tetragonal HfO2, under biaxial strain of +4.5% in the (001) plane, other dimensions fixed / PBEsol / average nearest-neighbor distance ⟨d_NN⟩: 2.095 Å / shortest O nearest-neighbour distance: 2.095 Å / maximum first-shell bond length around oxygen: 2.697 Å
ordered In0.5Ga0.5N (space group P-4m2, No. 115), -1% [100] uniaxial strain / HSE06@PBE / theoretical minimum vertical band gap: 1.123 eV; vs observed: In0.5Ga0.5N (alloy, wurtzite, P63mc): band gap 1.75 eV (film, 295 K, optical absorption)
Sn (space group Pm-3m, No. 221) / PBE / atomic volume: 29 Å3/atom; vs observed: Sn (I41/amd): volume 27.06 Å³/atom (298 K, diffraction)
Hf3NbC2N2 (space group Cm, No. 8), ε = -4.5% along [001], all other strain components zero / PBE (remark: doubtful) / elastic strain energy: 40.72 meV per atom
CaAl2Si2 (space group P-3m1) / r2SCAN / crystal density: 2.368 g/cc / average nearest-neighbor distance ⟨d_NN⟩: 2.612 Å / unit cell dimension a: 4.137 Å / lattice parameter c: 7.108 Å / avg. NN distance at the Ca site (6 neighbors): 3.046 Å; vs observed: a = 4.137, c = 7.131 Å (trigonal CaAl2Si2-type, 298 K, single crystal X-ray diffraction)
wurtzite MgTe, ε_biax = +1.5% in the (0001) plane / optB88-vdW / atomic volume: 35 Å3/atom; vs observed: unstrained MgTe (P63mc): volume 32.42 Å³/atom (diffraction)
ordered In0.5AlGa0.5S3 (space group R3, No. 146), ε_biax = +3.6% in the (11-20) plane / PET-MAD-S 1.6+D3(BJ) (machine-learned potential) / atomic volume: 19 Å3/atom
InGa3Al2N6 (space group Pm, No. 6) / r2SCAN / atomic volume: 12 Å3/atom